{"compound": "(0001)-oriented α-gallium sesquioxide surface", "system": "6.8 Å film", "method": "PBE0@PBE", "calculated Eg (direct) [eV]": 5.281, "measured": "bulk Ga2O3 (α (corundum), R-3c): smallest direct gap 5.3 eV"}
{"compound": "(100)-oriented WGeSi surface", "space_group": "I4mm, tetragonal", "system": "6.5 Å film", "method": "SevenNet-l3i5 (machine-learned potential)", "specific surface energy [J/m2]": 2.11}
{"compound": "Li2O", "space_group": "Fm-3m", "method": "r2SCAN meta-GGA", "average volume per atom [Å³ per atom]": 7.9, "measured": "volume 8.18 Å³/atom (diffraction)"}
{"compound": "Tl6SiGeF14", "space_group": "Cmmm, orthorhombic", "method": "r2SCAN meta-GGA", "remark": "doubtful: the cell and its end members may not have kept one structure", "mixing enthalpy with respect to P4/mbm Tl3GeF7 and P4/mbm Tl3SiF7 [meV/atom]": 0.244}
{"compound": "4H-cadmium diiodide", "system": "nanosheet, 2 layers", "method": "r2SCAN+D4", "hole effective mass mh* harmonically averaged over directions [m_e]": 0.647}
{"compound": "cubic dilithium sulfide", "system": "substitutional Na impurity at the Li site (Na_{Li}), 1 in 32", "method": "DFT (PBEsol)", "calculated maximum gap around the Fermi energy [eV]": 3.228, "calculated electronic gap between occupied and empty levels [eV]": 3.228}
{"compound": "(10-10)-oriented ordered Hg0.5Cd0.5S surface", "space_group": "P6_3mc, hexagonal", "system": "3.6 Å film", "method": "HSE06@PBE", "calculated band gap [eV]": 2.16}
{"compound": "FeB-type TiSi", "space_group": "Pnma", "method": "DFT (PBE)", "lattice parameter a [angstrom]": 6.532, "b lattice parameter [angstrom]": 3.647, "cell parameter along the c axis [angstrom]": 5.006, "measured": "a = 6.55, b = 3.64, c = 4.99 Å (published cell of synthetic TiSi, on the paper's own axes)"}
{"compound": "Hf2N2IBr", "system": "substitutional S impurity at the Br site (S_{Br}) in a sheet, 1 in 4", "method": "MACE-MPA-0 (machine-learned potential)", "substitution energy [eV]": 0.83}
{"compound": "(010)-oriented Ag2Ni3Sn2 surface", "space_group": "Cm, monoclinic", "system": "6.0 Å film", "method": "DFT-LDA", "DOS within ~0.2 eV of EF [states/eV per atom]": 0.738}
{"compound": "(001)-oriented bcc elemental iron surface", "system": "8.4 Å film", "method": "WC", "net magnetization [μB per atom]": 2.49}
{"compound": "(010)-oriented SrZrAl2Ge2 surface", "space_group": "Imm2, orthorhombic", "system": "6.4 Å film", "method": "DFT (PBE)", "DOS within ~0.2 eV of EF [states/eV per atom]": 0.717}